{"formula": "PbHfO3", "sg": "R3c", "case": "start: r²SCAN", "xc": "G0W0 from r2SCAN", "least direct gap by G0W0 from r2SCAN [eV]": 4.46, "excess of the least direct gap over the band gap by G0W0 from r2SCAN [eV]": 0.00, "expt.": "PbHfO3 (perovskite, Pbam): band gap = 3.4 eV (optical measurement)"}
{"formula": "(AsCl4)(BCl4)", "sg": "P-42m", "case": "start: r²SCAN", "xc": "G0W0 from r2SCAN", "least direct gap by G0W0 from r2SCAN [eV]": 3.91, "excess of the least direct gap over the band gap by G0W0 from r2SCAN [eV]": 0.05}
{"formula": "ordered Na2.5Li0.5Sb", "sg": "P-6m2", "case": "start: r²SCAN", "xc": "G0W0 from r2SCAN", "least direct gap by G0W0 from r2SCAN [eV]": 1.63, "excess of the least direct gap over the band gap by G0W0 from r2SCAN [eV]": 0.00}
{"formula": "LuHf2TaO8", "sg": "Fmm2", "xc": "G0W0 from r2SCAN", "least direct gap by G0W0 from r2SCAN [eV]": 6.47, "excess of the least direct gap over the band gap by G0W0 from r2SCAN [eV]": 0.12}
{"formula": "ScZnPO", "sg": "R-3m", "case": "start: r²SCAN", "xc": "G0W0 from r2SCAN", "least direct gap by G0W0 from r2SCAN [eV]": 1.78, "excess of the least direct gap over the band gap by G0W0 from r2SCAN [eV]": 0.06}
{"formula": "LiAs", "sg": "P21/c", "xc": "G0W0 from r2SCAN", "least direct gap by G0W0 from r2SCAN [eV]": 1.43, "excess of the least direct gap over the band gap by G0W0 from r2SCAN [eV]": 0.23}
{"formula": "Y3CHSe2", "sg": "P63/mmc", "case": "start: r²SCAN", "xc": "G0W0 from r2SCAN", "least direct gap by G0W0 from r2SCAN [eV]": 1.40, "excess of the least direct gap over the band gap by G0W0 from r2SCAN [eV]": 0.11}
{"formula": "Sr2PH", "sg": "R-3m", "xc": "G0W0 from r2SCAN", "least direct gap by G0W0 from r2SCAN [eV]": 2.55, "excess of the least direct gap over the band gap by G0W0 from r2SCAN [eV]": 0.10}